Simulation summary

PBEsol, at 300 K with vibrations run on tetragonal BiLiSr (space group #129) finished: volume at 300 K with vibrations by PBEsol = 29.06 Å³ per atom
PBEsol, at 300 K with vibrations run on TbPd2P2 (space group I4/mmm) finished: volume at 300 K with vibrations by PBEsol = 16.28 Å³ per atom
PBEsol, at 300 K with vibrations run on BaSr (space group Pm-3m) finished: volume at 300 K with vibrations by PBEsol = 56.11 Å³ per atom
PBEsol, at 300 K with vibrations run on CsCl-type AgSc finished: volume at 300 K with vibrations by PBEsol = 19.61 Å³ per atom; vs experiment: volume = 19.86 Å³/atom (diffraction)
PBEsol, at 300 K with vibrations run on cubic BaBi3 (space group #221) finished: volume at 300 K with vibrations by PBEsol = 33.31 Å³ per atom
PBEsol, at 300 K with vibrations run on Mg4Ir7As6 (space group Im-3m) finished: volume at 300 K with vibrations by PBEsol = 15.73 Å³ per atom; vs experiment: volume = 15.53 Å³/atom (diffraction)
PBEsol, at 300 K with vibrations run on Ho3In (space group Pm-3m) finished: volume at 300 K with vibrations by PBEsol = 26.75 Å³ per atom
PBEsol, at 300 K with vibrations run on tetragonal AlCSm2Th (space group #131) finished: volume at 300 K with vibrations by PBEsol = 24.62 Å³ per atom
PBEsol, at 300 K with vibrations run on TmIr3B2 (space group P6/mmm) finished: volume at 300 K with vibrations by PBEsol = 13.17 Å³ per atom
PBEsol, at 300 K with vibrations run on Mg2Pd5ZnB2 (space group P4/mbm) finished: volume at 300 K with vibrations by PBEsol = 13.39 Å³ per atom
PBEsol, at 300 K with vibrations run on orthorhombic Cd5LuNi (space group #63) finished: volume at 300 K with vibrations by PBEsol = 19.82 Å³ per atom
PBEsol, at 300 K with vibrations run on LiHo2In (space group Fm-3m) finished: volume at 300 K with vibrations by PBEsol = 24.71 Å³ per atom